First-principles data

Cs₂Au₂I₃Br₃ in Fmm2 was studied in GGA-PBEsol, where its formation energy from the elements equals -1.1 eV/atom. A (111)-oriented surface of LaB₆ in Pm3̄m (4.8 Å film) was studied in DFT-LDA (remark: doubtful: it includes the strain energy of another functional's geometry), where its surface energy γ equals 2.0 J m-2. Within GGA-PBE, a (101̄0)-oriented surface of Hf₂S in P6₃/mmc (5.8 Å film) is found to have a work function φ of 3.5 eV. Within r²SCAN, a (0001)-oriented surface of rhombohedral LaOF (13.4 Å film) is found to have a calculated band gap E_g of 4.5 eV. Within GGA-PBEsol, a (110)-oriented surface of zinc-blende BP in F4̄3m (9.6 Å film) is found to have an E_vac − E_VBM of 5.6 eV. Within SCAN, MnCo3 in Pm-3m (remark: doubtful) is found to have a magnetization M of 2.0 Bohr magnetons per atom. When Co0.75Mn0.25 (alloy, Fm-3m) is measured, the saturation moment per atom is 0.5 μB (magnetisation). Within HSEsol, the (11-20) surface of Cd2SeTe in P3m1 (4.4 Å film) is found to have a calculated band gap E_g of 3.0 eV. A neutral Ga vacancy (VGa) in La₂GaAlO₆ in C2/m (40-atom cell) was studied in DFT-LDA, where its calculated widest gap in the density of states around E_F equals 3.784 eV and its calculated gap between the highest occupied and lowest unoccupied levels equals 0.000 eV. Within PET-OMat-S (machine-learned potential), NiFe in Cmmm is found to have a formation energy from the elements of 0.0 eV/atom. Hg₂ZnSSe₂ in Cm was studied in GGA-PBE, where its smallest interatomic separation equals 2.346 Å. Within rev-vdW-DF2, a 2D sheet of Sn₂PtSSe₅ (remark: doubtful) is found to have an electron affinity of 4.9 eV. Within MS2, Ga₂Se₃ in R3̄c is found to have an electronic DOS g(E_F) of 0.011 states/eV per atom. Within PET-OMat-S (machine-learned potential), B8As4Bi3Sb in I-4m2 is found to have a volume per atom of 17 Å³/atom. Cd4Se2STe in Pm was studied in r²SCAN, where its volume per atom equals 29 Å³/atom. A neutral I vacancy (VI) in GeBrI in P3m1 (27-atom cell, from the pure elements) was studied in PET-OMat-S (machine-learned potential) (remark: doubtful: it includes the strain energy of another functional's geometry), where its energy of formation equals 2.1 eV. A (112̄0) surface slab of CaMgSi (about 9 Å thick (on the ordered crystal's own axes), with Ag for the outermost Mg) was studied in GGA-PBE, where its work function φ equals 3.5 eV. Within r²SCAN, Te-site As (AsTe) (site 2 of 2) in Cd₅S₂SeTe₂ in Cm (1 in 6) (remark: doubtful: the moment doesn't fit the electron count, so bands are partly filled on this k-mesh) is found to have a cell spin magnetic moment of 0.542 Bohr magnetons and a largest on-site spin moment of 0.075 Bohr magnetons. zinc-blende BeS in F-43m was studied in HSE, where its calculated band gap E_g equals 4.1 eV. When it is measured, the band gap is 5.5 eV. Within PET-OMat-S (machine-learned potential), Al₃As₂Sb in I4̄m2 is found to have a volume per atom of 26 Å³/atom. Within SCAN, HfWSn2Si4O16 in P-4m2 (remark: doubtful: it includes the strain energy of another functional's geometry) is found to have a ΔE_mix vs. I4̄m2 HfSnSi₂O₈ and I4̄m2 WSnSi₂O₈ of 2.751 meV per atom. Within GGA-PBEsol, the (11-20) surface of NiAs-type CrTe in P63/mmc (6.1 Å film) is found to have a magnetization M of 1.8 Bohr magnetons per atom. Within GGA-PBEsol, Ni₂TlS₂ in I4/mmm is found to have a unit-cell edge length a of 3.718 Å and a c-axis length of 12.54 Å. When it is measured, a = 3.79, c = 12.77 Å (ThCr2Si2-type tetragonal, 300 K, powder XRD). The (11-20) surface of ScAlO3 in R3c (10.2 Å film) was studied in SevenNet-l3i5 (machine-learned potential), where its surface energy γ equals 1.4 J m-2. ScZnAlO4 in Imma was studied in PBE0, where its calculated widest gap in the density of states around E_F equals 6.119 eV and its calculated gap between the highest occupied and lowest unoccupied levels equals 6.119 eV. Sn2GeSiO8 in Imm2 was studied in r²SCAN, where its formation energy from the elements equals -2.0 eV/atom. A (11-20) film of ScB2 (about 11 Å thick, with Hf for the outermost Sc) was studied in GGA-PBEsol, where its work function φ equals 4.1 eV. A (112̄0)-oriented surface of Ga₂AlAs₃ in P3m1 (4.0 Å film) was studied in r2SCAN+D3(BJ) (remark: doubtful: it includes the strain energy of another functional's geometry), where its surface energy γ equals 0.7 J m-2. Pb substituting for Sb in LaSbTe in P4/nmm (1 in 8) was studied in GGA-PBE (remark: doubtful), where its average DOS within approximately ±0.4 eV of the Fermi level equals 0.266 states/eV per atom. TaNbCN in R3m was studied in SevenNet-l3i5 (machine-learned potential), where its formation energy from the elements equals -0.8 eV/atom. Within RPBE, Sn₂GeN₄ in P2₁/m (remark: doubtful: it includes the strain energy of another functional's geometry) is found to have a ΔE_mix vs. P63/m Sn₃N₄ and P63/m Ge₃N₄ of 31.62 meV per atom. A (112̄0)-oriented surface of wurtzite GaP in P6₃mc (5.8 Å film) was studied in GGA-PBE, where its E_vac − E_VBM equals 5.7 eV. Measurements on GaP (F-43m) find an ionisation energy of 6 eV (approximate). Within HSE06@PBE, the (11-20) surface of Ga3P2As in P3m1 (5.8 Å film) is found to have an E_vac − E_VBM of 5.6 eV.